| Compound | Space group | Case | Method | Remark | Calculated bandgap energy [eV] | experimental value |
|---|---|---|---|---|---|---|
| tetragonal ordered Mg0.5Cd0.25Zn0.25O | I-42m, tetragonal | (001)-plane biaxial strain: +2.4%, cell clamped out of plane | PBEsol | - | 1.27 | - |
| Sc4Rh4Te3S | P-43m | - | HSE06 | - | 0.63 | - |
| orthorhombic Ir2CuMg | Cmm2, orthorhombic | - | HSE06 | - | 0.00 | - |
| tetragonal HfNbRuZn | I4/mmm, tetragonal | applied [001]–[110] shear of +1.12% | BEEF-vdW | - | 0.00 | - |
| monoclinic VMoSi2Ge2 | Cm, monoclinic | - | MS-PBEl | - | 0.00 | - |
| triclinic Cd3Hg3S2Se4 | P1, triclinic | - | HSE06 | - | 0.80 | - |
| rhombohedral CdSiS3 | R-3, rhombohedral | in the unit cell of ZnSiS3 | DD-RSH-CAM | - | 2.36 | - |
| hexagonal SrCdOSe | P6_3mc, hexagonal | - | HSE06 | - | 2.48 | - |
| rhombohedral Pb2SnBr6 | R-3m, rhombohedral | - | HSE06 | - | 2.78 | - |
| tetragonal SrPdIrGe2 | I-4m2, tetragonal | - | vdW-DF-cx | - | 0.00 | - |
| rhombohedral HgSiF6 | R-3, rhombohedral | - | DD-r2SCANH | - | 8.45 | - |
| CdCN2 | R-3m | - | LDA | - | 2.17 | - |
| monoclinic ordered CuInS1.5Te0.5 | C2, monoclinic | - | HSE06 | - | 1.06 | - |
| orthorhombic TiSi3C4 | Amm2, orthorhombic | +2.25% axial strain in the [010] direction | PBEsol+DMFT | - | 1.37 | - |
| CdZnSSe | P3m1 | -1.6% biaxial strain in the (0001) plane | TASK | - | 2.60 | Cd0.5Zn0.5S0.5Se0.5 (wurtzite, P63mc): band gap 2.45 eV (film, 300 K, optical transmission) |
| Ti2ZnN MAX phase | - | - | HSE06 | - | 0.00 | - |
| cubic Li3SbS4 | P-43m, cubic | biaxially strained by -0.5% in the (001) plane | HISS | - | 2.76 | - |
| trigonal Hg2Mg4SeTe5 | P3m1, trigonal | -0.8% axial strain in the [11-20] direction | HSE06 | - | 0.68 | - |
| tetragonal FeRu3Cu2Al6 | I4mm, tetragonal | - | PBEsol | - | 0.00 | - |
| tetragonal BaLaN | P4/nmm, tetragonal | - | HSE06 | - | 0.00 | - |
| LiYRhAs | F-43m | - | HSE06 | - | 0.81 | - |
| orthorhombic ordered KVBr2.5Cl0.5 | Amm2, orthorhombic | - | r2SCAN+rVV10 | not the ground state | 1.44 | - |
| rhombohedral TaMo6 | R-3m, rhombohedral | biaxially strained by +1% in the (0001) plane | r2SCAN | - | 0.00 | - |
| orthorhombic Fr3CsPt2H4 | Amm2, orthorhombic | - | r2SCAN | - | 1.61 | - |
| monoclinic LaHSe2 | P2_1/m, monoclinic | - | r2SCAN | - | 2.41 | - |
| AlN | - | -1% axial strain in the [0001] direction | GLLB-SC | - | 6.52 | unstrained AlN (P63mc): band gap 6.1 eV |
| rhombohedral ordered Cd0.5Hg0.5Se0.5Te0.5 | R3m, rhombohedral | biaxially strained by +3% in the (0001) plane | HSE12 | - | 0.50 | - |
| Al3P2As | I-4m2 | +1% biaxial strain in the (110) plane | GW (G₀W₀@PBE) | - | 2.08 | - |
| Al4P2AsSb | Amm2 | +0.75% biaxial strain in the (001) plane | HSE06 | - | 1.17 | - |
| trigonal ordered ZnS0.8Te0.2 | P3m1, trigonal | -3% uniaxial deformation along [1-100], cell otherwise fixed | HSE06 | - | 0.94 | - |
| orthorhombic Mn2B2Si | Cmmm, orthorhombic | biaxially strained by -0.8% in the (001) plane | HSE06 | - | 0.00 | - |
| monoclinic Sr4MnPdO6 | C2/m, monoclinic | - | HSE06 | doubtful | 0.86 | - |